HSE06@PBE run on Mo1 Te4 W1 (space group Pmma, orthorhombic) finished: calculated minimum direct band gap = 1.279 eV
r²SCAN+D3(BJ) run on (010)-oriented Bi1 Sb3 Se1 Te5 surface (space group Cm, monoclinic), 8.5-Å-thick slab finished: calculated minimum direct band gap = 1.213 eV
revPBE run on Mg2 N4 Si1 Sn1 (space group I4̄, tetragonal) finished: calculated minimum direct band gap = 2.667 eV
HSE06@PBE run on Bi1 Sb1 Te3 (space group R3m, rhombohedral), sheet, 1-layer finished: calculated minimum direct band gap = 1.396 eV
HSE06 run on Hg2 Mg1 Se1 Te2 (space group I4̄m2, tetragonal) finished: calculated minimum direct band gap = 0.756 eV
HSE06+D3(BJ) run on C1 Ge3, (11-20) film, approximately 7 Å thick, with Sn on the outermost Ge sites (remark: doubtful: the step to a band edge, which was taken from another method's bands, may not hold here) finished: calculated minimum direct band gap = 0.555 eV
vdW-DF-cx run on Se1 Te1 W1 (space group P6₃mc, hexagonal) finished: calculated minimum direct band gap = 1.371 eV
PBE0@PBE run on In2 S1 Se1 (space group R3m, rhombohedral) finished: calculated minimum direct band gap = 1.761 eV
GGA-PBE run on (112̄0)-oriented Ba1 Br1 Cu1 O2 Sr1 surface (space group R3m, rhombohedral), 8.2-Å-thick slab finished: calculated minimum direct band gap = 1.548 eV
HSE06@PBE run on wurtzite gallium(III) nitride finished: calculated minimum direct band gap = 2.927 eV [experiment: band gap 3.42 eV (direct)]
r²SCAN+rVV10 run on 3R-tungsten disulphide finished: calculated minimum direct band gap = 2.060 eV [experiment: smallest direct gap 2.06 eV (3R, 77 K, A exciton transition energy, exciton binding not added)]
GGA-PBEsol run on (110)-oriented cubic potassium antimonide surface, 11.9-Å-thick slab finished: calculated minimum direct band gap = 0.422 eV [experiment: K3Sb (cubic, Fm-3m): band gap 1.4 eV (p-type)]
PBE0@PBE run on MgCdTe2 (space group P3m1), (11-20) surface, 6.9 Å film finished: calculated minimum direct band gap = 3.641 eV
HSE06@PBE run on MgO (space group Fm-3m), (110) surface, 8.8 Å film finished: calculated minimum direct band gap = 3.748 eV [experiment: bulk MgO (magnesia, Fm-3m): band gap 7.8 eV]
HSE06@PBE run on BiTaO4 (space group I41/amd), (110) surface, 10.6 Å film finished: calculated minimum direct band gap = 4.469 eV [experiment: bulk BiTaO4 (P-1): band gap 3.06 eV (powder, UV-vis diffuse reflectance)]
PW91 run on rhombohedral lanthanum oxyfluoride (space group R3̄m, rhombohedral) finished: calculated minimum direct band gap = 4.233 eV
HSE06@PBE run on (101̄0)-oriented alpha-quartz silicon dioxide surface, 15.9-Å-thick slab finished: calculated minimum direct band gap = 4.391 eV [experiment: bulk SiO2 (P42/mnm): optical gap 8.75 eV (single crystal, 290 K, optical absorption threshold)]
optB86b-vdW run on Ga2 Se1 Te1 (space group R3m, rhombohedral), sheet, 2 layers thick finished: calculated minimum direct band gap = 0.862 eV [experiment: GaTe0.5Se0.5 (alloy, monoclinic, C2/m): band gap 1.8 eV (nanostructure, photoluminescence)]
HSE06@PBE run on (010)-oriented Al1 As4 Ga1 In2 surface (space group Cm, monoclinic), 8.3-Å-thick slab finished: calculated minimum direct band gap = 1.775 eV
HSE06 run on wurtzite cadmium selenide (space group P6₃mc, hexagonal) finished: calculated minimum direct band gap = 1.567 eV [experiment: band gap 1.74 eV (hexagonal)]
HSE06 run on (100)-oriented Cl5 K4 Na1 surface (space group C2/m, monoclinic), 19.1-Å-thick slab finished: calculated minimum direct band gap = 4.689 eV
GGA-PBE run on (101̄0)-oriented thallium bismuth telluride surface (space group R3̄m, rhombohedral), 6.6-Å-thick slab (remark: doubtful: the gap is so narrow that the bands may be crossed or inverted) finished: calculated minimum direct band gap = 0.190 eV
GGA-PBE run on (010)-oriented Al1 Ga2 In1 P4 surface (space group Cm, monoclinic), 7.9-Å-thick slab finished: calculated minimum direct band gap = 1.927 eV
HSE06@PBE run on WMoS4 (space group Pmma), sheet, 2 layers finished: calculated minimum direct band gap = 2.164 eV [experiment: bulk Mo0.5W0.5S2 (alloy, P63/mmc): smallest direct gap 1.86 eV (300 K, A exciton transition energy, exciton binding not added)]
WC run on (110)-oriented Hf1 S4 Sn1 surface (space group I4₁/a, tetragonal), 8.8-Å-thick slab finished: calculated minimum direct band gap = 0.953 eV
GGA-PBEsol run on MgPbS2 (space group Pmmn), (010) surface, 17.1 Å film finished: calculated minimum direct band gap = 1.660 eV
vdW-DF-C09 run on Mo2 S1 Te3 (space group Cm, monoclinic) finished: calculated minimum direct band gap = 0.976 eV
r²SCAN+D4 run on AgCl, (001) film, about 11 Å thick finished: calculated minimum direct band gap = 2.760 eV
LDA run on Al5PAs3Sb (space group R3m), (11-20) surface, 4.0 Å film finished: calculated minimum direct band gap = 1.878 eV
HSE03 run on N2 Sc1 Y1 (space group P4/mmm, tetragonal) finished: calculated minimum direct band gap = 0.814 eV
PBE0@PBE run on sphalerite-type cadmium telluride finished: calculated minimum direct band gap = 2.181 eV [experiment: band gap 1.5 eV (sphalerite, at Γ)]
HSE06@PBE run on (112̄0)-oriented Si2 Sn1 surface (space group P3m1, trigonal), 8.2 Å layer with hydrogen surface passivation finished: calculated minimum direct band gap = 1.770 eV